Formula & Symmetry & Functional & Bulk modulus B0 [GPa] & measured \\
\hline
Cu3Ir & I4/mmm & PET-MAD-S 1.6 (machine-learned potential) & 190 & - \\
Fe3CoPt2 & P4/mmm & MACE-MPA-0 (machine-learned potential) & 202 & - \\
CaAl2Ge2O8 & P-3 & GGA-PBEsol & 96 & - \\
NbAg5 & P4/mmm & MACE-MPA-0 (machine-learned potential) & 95 & - \\
monoclinic WP2 & - & GGA-PBEsol & 207 & WP2 (Cmc21): bulk modulus 234 GPa (equation-of-state fit to compression data) \\
As2SSe2 & C2/m & rVV10 & 29 & - \\
CsNaIn2O2 & Cm & HSE & 18 & - \\
Y2MgAl & P4/mmm & GGA-PBEsol & 55 & - \\
Ti3BC3 & P4/mmm & GGA-PBEsol & 231 & - \\
K2ScH5 & P4/mmm & GGA-PBEsol & 15 & - \\
CaHgAsCl & R-3m & rVV10 & 42 & - \\
MgZr3 & P-6m2 & PET-OMat-S (machine-learned potential) & 70 & - \\